First-principles data

Y2Ag3Pt3P2 in Fmm2, no. 42
functional: PET-MAD-S 1.6 (machine-learned potential)
energy of formation: -0.67 eV per atom

In4Al3As2P5 in R3m, no. 160
functional: HSE06
energy of formation: -0.46 eV per atom

YVO4 in I41/amd
functional: revTPSS
remark: doubtful: it includes the strain energy of another functional's geometry
energy of formation: -2.97 eV per atom

Ca2CoNiIn4 in Amm2, no. 38
functional: PBEsol
energy of formation: -0.31 eV per atom

BeCd2ZnS4 in R3m, no. 160
functional: r²SCAN+D3(BJ)
remark: doubtful: it includes the strain energy of another functional's geometry
energy of formation: -0.90 eV per atom

ordered Ta0.5Nb0.5Mo4 in P-1, no. 2
functional: BLYP
remark: doubtful: it includes the strain energy of another functional's geometry
energy of formation: -0.06 eV per atom

CsAgAlF6 in C2, no. 5
functional: SevenNet-l3i5 (machine-learned potential)
remark: doubtful
energy of formation: -2.66 eV per atom

K2CaGeO4 in I-4
functional: r2SCAN
energy of formation: -2.23 eV per atom

Sr2AuAl in R3m, no. 160
functional: PBEsol
energy of formation: -0.46 eV per atom

Hf2WN3 in I4/mmm
functional: LDA
energy of formation: -1.56 eV per atom

ordered Ti2BiSb2.5As0.5 in Amm2, no. 38
functional: HSE06
energy of formation: -0.40 eV per atom

Au3InSb2 in I4/mmm, no. 139
functional: HSE06
remark: doubtful: it includes the strain energy of another functional's geometry
energy of formation: -0.06 eV per atom

SnHfO3 in R3m, no. 160, started as R3m
functional: HSE06
remark: doubtful: it includes the strain energy of another functional's geometry
energy of formation: -2.54 eV per atom

Sc2Co3Pt in R-3m, no. 166
functional: WC
remark: doubtful: it includes the strain energy of another functional's geometry
energy of formation: -0.56 eV per atom

InAlPSb in R3m
functional: PBEsol
energy of formation: -0.14 eV per atom

SrAlAgSn2 in I-4m2, no. 119
functional: r²SCAN+D3(BJ)
energy of formation: -0.32 eV per atom

CaPdPtGe2 in I-4m2, no. 119
functional: r2SCAN
energy of formation: -0.77 eV per atom

Rb4KH5 in R-3m
functional: r²SCAN+SOC
energy of formation: -0.26 eV per atom

YZn2 in Imma, no. 74
functional: SevenNet-0 (machine-learned potential)
energy of formation: -0.42 eV per atom
expt.: formation enthalpy -143.8 kJ/mol, or -0.4968 eV/atom (powder, 298 K, zinc vapour pressure by dew point)

CoNiB2 in Amm2, no. 38
functional: r2SCAN
energy of formation: -0.26 eV per atom

Ag2CuAl in Imm2, no. 44
functional: rSCAN
remark: doubtful: it includes the strain energy of another functional's geometry
energy of formation: -0.03 eV per atom

ZnSb2 in Pna21, no. 33
functional: HSE06
energy of formation: -0.11 eV per atom

Hf2Al in P63/mmc, no. 194
functional: PET-MAD-S 1.6 (machine-learned potential)
energy of formation: -0.32 eV per atom

ordered Ga0.8Al0.2N in I-4m2, no. 119
functional: PBEsol
energy of formation: -0.75 eV per atom

SrHg2In2 in I4/mmm, no. 139
functional: PBEsol+D3(BJ)
remark: doubtful: it includes the strain energy of another functional's geometry
energy of formation: -0.41 eV per atom

Li4SrP2 in R-3m
functional: LDA
energy of formation: -0.92 eV per atom

Ti3Au2NiInAl2 in Amm2
functional: optPBE-vdW
energy of formation: -0.43 eV per atom

Ni9In2Sb in P-3m1, no. 164
functional: HSE06
remark: doubtful: the cell isn't fully relaxed
energy of formation: -0.17 eV per atom

Mg2Sn2PAs3 in C2
functional: PBEsol
energy of formation: -0.28 eV per atom

Sn2P2Te5 in P-3m1, no. 164
functional: rSCAN
remark: doubtful: it includes the strain energy of another functional's geometry
energy of formation: 0.05 eV per atom

RuRhAl2 in P4/mmm, no. 123
functional: r2SCAN
energy of formation: -1.00 eV per atom

CdInBiTe in R3m, no. 160
functional: r²SCAN+D3(BJ)
remark: doubtful: it includes the strain energy of another functional's geometry
energy of formation: -0.26 eV per atom